MgS2 in Pnnm
functional: GGA-PBEsol
θ_D from the mean sound velocity: 433.7 K

TiV3 in Cmcm
functional: GGA-PBEsol
lowest zone-centre optic mode frequency (negative when imaginary): 77.72 1/cm

Ag2CdSiSe3Te in Cm, biaxial ε_∥ = -1.5%, (100) plane
functional: DD-PBE0
calculated bandgap energy: 1.06 eV

rock-salt HfC in Fm-3m, +3% biaxial strain in the (111) plane
functional: GGA-PBEsol
remark: without LO-TO splitting
highest phonon wavenumber at q = 0 (without LO–TO splitting): 419 1/cm

InAl3PAs3 in Pmm2
functional: optB88-vdW
calculated bandgap energy: 1.16 eV

NbSe (niobium monoselenide) in P6_3/mmc, constrained to the NbS lattice
functional: r²SCAN
calculated bandgap energy: 0.00 eV

TaCo2Al in Fm-3m
functional: HSE
formation enthalpy: -0.57 eV per atom

Ga2Al2PBi3 in Amm2
functional: GGA-PBEsol
formation enthalpy: 0.02 eV per atom

PbHg3Se2Te2 in Cm
functional: GGA-PBEsol
V/N: 31.6 A^3/atom

La3ScO in Pm-3m
functional: SevenNet-l3i5 (machine-learned potential)
aggregate compressional wave velocity V_P: 3.811 km s⁻¹
transverse elastic wave velocity in the polycrystal: 1.789 km s⁻¹
θ_D from the mean sound velocity: 201.2 K

AgCu in P4/mmm
functional: HSE
density of states within about 0.2 eV of the Fermi energy: 0.219 states/eV per atom
Fermi velocity averaged over the Fermi surface: 12.61 10⁵ m/s
Hill shear modulus: 36.14 GPa
modulus of elasticity (Hill average): 97.08 GPa
elastic stiffness constant C11: 179.6 GPa
elastic stiffness constant C12: 53.35 GPa

Cs2Sn2PSb in P3m1
functional: r²SCAN
direction-averaged hole mass m_h (harmonic mean): 0.414 m_e

FeCuN in P4/nmm
functional: GGA-PBEsol
remark: without LO-TO splitting
highest phonon wavenumber at q = 0 (without LO–TO splitting): 498 1/cm

TiPtPd2 in P4/mmm
functional: DFT-LDA
formation enthalpy: -0.79 eV per atom

LiYPdGe in F-43m, on the lattice of LiYPdSn
functional: HSE
calculated bandgap energy: 0.42 eV

HfCuGeSi in P4/nmm
functional: SevenNet-l3i5 (machine-learned potential)
elastic stiffness constant C44: 62.27 GPa
Poisson's ratio (Hill): 0.323
aggregate compressional wave velocity V_P: 4.647 km s⁻¹
transverse elastic wave velocity in the polycrystal: 2.376 km s⁻¹
θ_D from the mean sound velocity: 315.4 K

LaCo2In2B in P4/mmm
functional: HSE
remark: doubtful
V/N: 17.8 A^3/atom

Cd4BeSe2Te3 in Imm2
functional: GGA-PBEsol
K_0: 49 GPa

CdSc2Se4 in P-42m
functional: GGA-PBEsol
remark: without LO-TO splitting
highest phonon wavenumber at q = 0 (without LO–TO splitting): 285 1/cm

ordered Si0.25Ge0.75O2 in P-4, biaxial ε_∥ = +2.4%, (001) plane
functional: r²SCAN50
V/N: 16.3 A^3/atom

La2GaAl2Ge in P-6m2
functional: PET-OMat-S (machine-learned potential)
lowest zone-centre optic mode frequency (negative when imaginary): 53.45 1/cm

In4Te3 (tetraindium tritelluride) in R-3m
functional: r²SCAN
V/N: 30.7 A^3/atom
experimental value: In4Te3 (Pnnm): volume = 31.62 Å³/atom (diffraction)

Au3Ag2In in P-6m2
functional: BEEF-vdW
V/N: 19.6 A^3/atom

ScGe2NbO8 in I-4
functional: GGA-PBEsol
remark: doubtful
direction-averaged hole mass m_h (harmonic mean): 3.215 m_e

MgZrCo in Cmcm, at 3 GPa
functional: r²SCAN
density of states within about 0.2 eV of the Fermi energy: 0.624 states/eV per atom

zincblende gallium(III) antimonide in F-43m, biaxial ε_∥ = -3%, (110) plane
functional: PET-OMat-S+D3(BJ) (machine-learned potential)
directionally averaged lattice thermal conductivity κ_L at 300 K: 21.41 W m-1 K-1
average lattice thermal conductivity of the isotopically pure crystal at 300 K: 21.92 W m-1 K-1
experimental value: unstrained GaSb (cubic, F-43m): thermal conductivity = 0.33 W/(cm K) (300 K)

SnGe2Si2 in R3m
functional: PET-OMAD-S (machine-learned potential)
formation enthalpy: 0.09 eV per atom

InGa2AlP4 in P-42m, biaxial ε_∥ = +0.5%, (001) plane
functional: GGA-PBEsol
V/N: 21.5 A^3/atom

Ta4Nb2Mo in Cmmm
functional: RPA@r²SCAN
formation enthalpy: 0.10 eV per atom

In2GaPSb2 in P3m1
functional: PBEsol0
remark: doubtful: the k-mesh, or the interpolation on it, may be too coarse
calculated direct gap E_g,dir: 0.440 eV

KNa2POS3 in Cm, biaxially strained by +4.5% in the (001) plane, cell otherwise fixed
functional: GGA-PBEsol
calculated bandgap energy: 2.77 eV

Na2GeBr2Cl2 in Cmmm, ε_[010] = +1%, uniaxial
functional: PET-OMat-S (machine-learned potential)
V/N: 28.3 A^3/atom